Ca$_2$TiSnO$_6$ (Pmm2, orthorhombic) by DFT (PBE) -> volume 13 Å³ per atom
ordered AgGa$_{0.5}$Al$_{0.5}$O$_2$ (P$\bar{6}$m2, hexagonal), ε$_{biax}$ = -0.8% in the (10$\bar{1}$0) plane by DFT (PBE) -> lattice parameter c 24.69 Å, ρ 6.621 g/cc, average nearest-neighbor distance 2.005 Å, d$_{min}$(Ag–first shell) 2.101 Å, maximum first-shell Ag–neighbour separation r$_{max}$ 2.106 Å, (10$\bar{1}$0) out-of-plane strain 0.494 %
HfZr$_5$N$_6$ (P$\bar{6}$m2, hexagonal) by DFT (PBE) -> ΔE$_f$ -1.9 eV atom⁻¹
PbHg4S5 (Imm2), +2% biaxial strain in the (100) plane, other dimensions held by DFT (PBE) -> average nearest-neighbor distance 2.649 Å, d$_{min}$(S–first shell) 2.610 Å, maximum first-shell S–neighbour separation r$_{max}$ 2.957 Å
NaNbO$_2$S (P4/mmm, tetragonal), under 20 GPa pressure by DFT (PBEsol) -> CBM effective mass 0.20 m₀
barium (Im$\bar{3}$m, cubic) by DFT (PBE) -> mean density of states in a window of roughly ±0.2 eV centred on E$_F$ 1.257 states/eV per atom, ⟨v$_F$⟩ 3.711 10⁵ m/s, VRH shear modulus G 5.36 GPa, polycrystalline Young's modulus (Hill) 13.29 GPa, c$_{11}$ 11.18 GPa, c$_{12}$ 7.20 GPa [measured: shear modulus = 5 GPa, Young's modulus = 12.4 GPa (bcc), C11 = 12.6 GPa (single crystal), C12 = 8 GPa (single crystal)]
Ti$_7$Nb$_2$ (P$\bar{6}$m2, hexagonal) by DFT (PBE) -> ΔE$_f$ 0.0 eV atom⁻¹
ordered Zr$_{0.5}$Ti$_{0.5}$SnS$_4$ (C2/m, monoclinic), (001) in-plane biaxial strain of -3.6%, no out-of-plane cell relaxation by DFT (r2SCAN) -> strain energy E$_s$ 24.31 meV per atom, average in-plane stress (σ$_{xx}$ + σ$_{yy}$)/2 (tensile > 0) -5.016 GPa
AlAsS$_4$ (Cmmm, orthorhombic), in the AlVS$_4$ lattice by PBE+rVV10L -> mean density of states in a window of roughly ±0.2 eV centred on E$_F$ 0.386 states/eV per atom
Y$_2$Sc$_2$AlN$_5$ (Cm, monoclinic) by LAK -> CBM effective mass 0.34 m₀
ordered Ge$_{0.5}$Si$_{0.5}$O$_2$ (Cmmm, orthorhombic), uniaxial [100] strain of +0.5% by DFT (PBE) -> strain energy E$_s$ 0.220 meV per atom, uniaxial stress σ (positive in tension) 2.147 GPa
PtCuAl2 (P-3m1) by AM05 -> mean density of states in a window of roughly ±0.2 eV centred on E$_F$ 0.396 states/eV per atom, ⟨v$_F$⟩ 8.631 10⁵ m/s
ordered Sc$_{0.5}$Al$_{0.5}$N (P4/mmm, tetragonal) by GW (G0W0 from PBE) -> calculated direct band gap 1.827 eV
InGa2As3 (P3m1) by DFT-LDA -> volume 24 Å³ per atom
GeSi$_2$O$_6$ (C2, monoclinic), ε$_{biax}$ = +1.2% in the (001) plane by PW91 -> calculated electronic band gap 4.8 eV
Li4TaCo3O8 (R-3m), -1.5% uniaxial strain along [0001] by DFT (PBEsol) -> lattice parameter along the a axis 5.841 Å, lattice parameter c 14.45 Å, ρ 5.991 g/cc, average nearest-neighbor distance 2.021 Å, d$_{min}$(Li–first shell) 2.060 Å, maximum first-shell Li–neighbour separation r$_{max}$ 2.152 Å
tetragonal lead titanate (P4mm, tetragonal), +2.4% strain along [110], no Poisson relaxation by DFT (PBEsol) -> average nearest-neighbor distance 2.005 Å, d$_{min}$(O–first shell) 1.768 Å, maximum first-shell O–neighbour separation r$_{max}$ 1.991 Å
wurtzite indium nitride (P6$_3$mc, hexagonal) by hybrid DFT (HSE06) -> calculated electronic band gap 0.6 eV [measured: band gap = 0.7 eV (wurtzite, 298 K, approximate)]
MoVS4, sheet by DFT (PBEsol) -> electron work function 6.0 eV
Ru$_3$Ir (Pmm2, orthorhombic), ε$_{biax}$ = +1.5% in the (010) plane by DFT (PBEsol) -> mean density of states in a window of roughly ±0.2 eV centred on E$_F$ 0.803 states/eV per atom, ⟨v$_F$⟩ 5.814 10⁵ m/s, strain energy E$_s$ 13.60 meV per atom, average in-plane stress (σ$_{xx}$ + σ$_{yy}$)/2 (tensile > 0) 10.43 GPa
NiAs-type MoN (P63/mmc), +1.5% biaxial strain in the (0001) plane by DFT (PBEsol) -> volume 10 Å³ per atom [measured: unstrained MoN (P63mc): volume = 10.01 Å³/atom (diffraction)]
moissanite-6H (silicon carbide), initialized in form 2 of P63mc by SevenNet-0 (machine-learned potential) -> volume 10 Å³ per atom [measured: volume = 10.36 Å³/atom (6-layer polytype, diffraction)]
YInGa$_2$Al$_2$As$_6$ (Cm, monoclinic) by HSE06@PBE -> calculated electronic band gap 1.3 eV
GeSnSbCl (Amm2) by PET-OMAD-S (machine-learned potential) -> volume 24 Å³ per atom
WO3 (Pm-3m), +1% biaxial strain in the (001) plane by DFT (PBEsol) -> strain energy E$_s$ 5.518 meV per atom, average in-plane stress (σ$_{xx}$ + σ$_{yy}$)/2 (tensile > 0) 6.451 GPa
ZrVH$_3$ (Cmcm, orthorhombic) by DFT (PBEsol) -> ρ 5.632 g/cc, average nearest-neighbor distance 1.844 Å, lattice parameter along the a axis 3.523 Å, b 10.93 Å, lattice parameter c 4.446 Å, average distance from the V site to its 4 nearest neighbors 1.786 Å
ordered SnSSe$_{0.5}$Te$_{0.5}$ (P3m1, trigonal), ε$_{biax}$ = -1% in the (0001) plane by DFT-LDA -> mean density of states in a window of roughly ±0.2 eV centred on E$_F$ 0.243 states/eV per atom, strain energy E$_s$ 1.659 meV per atom, average in-plane stress (σ$_{xx}$ + σ$_{yy}$)/2 (tensile > 0) -1.095 GPa
AlSb (F-43m) by GW (G0W0 from PBE) -> calculated electronic band gap 1.6 eV [measured: band gap = 1.6 eV]
GeSe, sheet, +1.5% uniaxial strain along a shortest lattice vector by DFT (PBEsol) -> resulting in-plane strain in the transverse direction -1.024 %
SrMgSe$_2$ (R$\bar{3}$m, rhombohedral) by PBEsol+D3 (remark: without LO-TO splitting) -> highest Γ-point phonon frequency 264 cm-1
ordered Ge$_{0.1}$Si$_{0.9}$ (R3m, rhombohedral) by WC -> CBM effective mass 0.26 m₀
BaPb (Cmcm, orthorhombic), ε$_{biax}$ = -1.6% in the (001) plane by DFT (PBE) (remark: doubtful) -> mean density of states in a window of roughly ±0.2 eV centred on E$_F$ 0.404 states/eV per atom